First-principles data

Within HSE06+D3(BJ), Pt2S3Te in P3m1 (remark: doubtful: it relaxed to a cell whose proportions differ from the given one's by over 8%) is found to have a volume of 18.1 Å³ per atom.
Within DFT-PBEsol, Mn4Fe2InGa in Pmmm is found to have a volume of 12.5 Å³ per atom.
Within MACE-MPA-0+D3(BJ) (machine-learned potential), ordered Hf0.25Zr0.75Se2 in #115 is found to have a volume of 23.2 Å³ per atom.
Within DFT (r2SCAN), Sc2Au2Zn3 in #12 (+2.4% isotropic strain within the (100) plane) is found to have a volume of 17.9 Å³ per atom.
BeZnO2 in #122 was studied in DFT-PBEsol, where its volume equals 9.0 Å³ per atom.
Within DFT (r2SCAN), SrCaPb2Te4 in Imma (Imma order with 46% unlike pairs) is found to have a volume of 35.3 Å³ per atom.
Within DFT-PBEsol, Ge2Se3 in #15 is found to have a volume of 22.8 Å³ per atom.
Y2Rh2Co in #71 (pressure: 15 GPa) was studied in SevenNet-l3i5 (machine-learned potential), where its volume equals 17.6 Å³ per atom.
Mo4IrCoSi2 in #115 was studied in DFT-PBEsol, where its volume equals 13.7 Å³ per atom.
Within HISS, VSnO4 in #31 is found to have a volume of 11.9 Å³ per atom.
Within DFT-PBEsol, Sr3CoZnO6 in #167 (FM spin arrangement) is found to have a volume of 12.6 Å³ per atom. When Sr3CoZnO6 (R-3c) is measured, the volume is 13.04 Å³/atom (295 K, diffraction).
Rb2BaIrO4 in #115 was studied in hybrid DFT (HSE06), where its volume equals 19.1 Å³ per atom.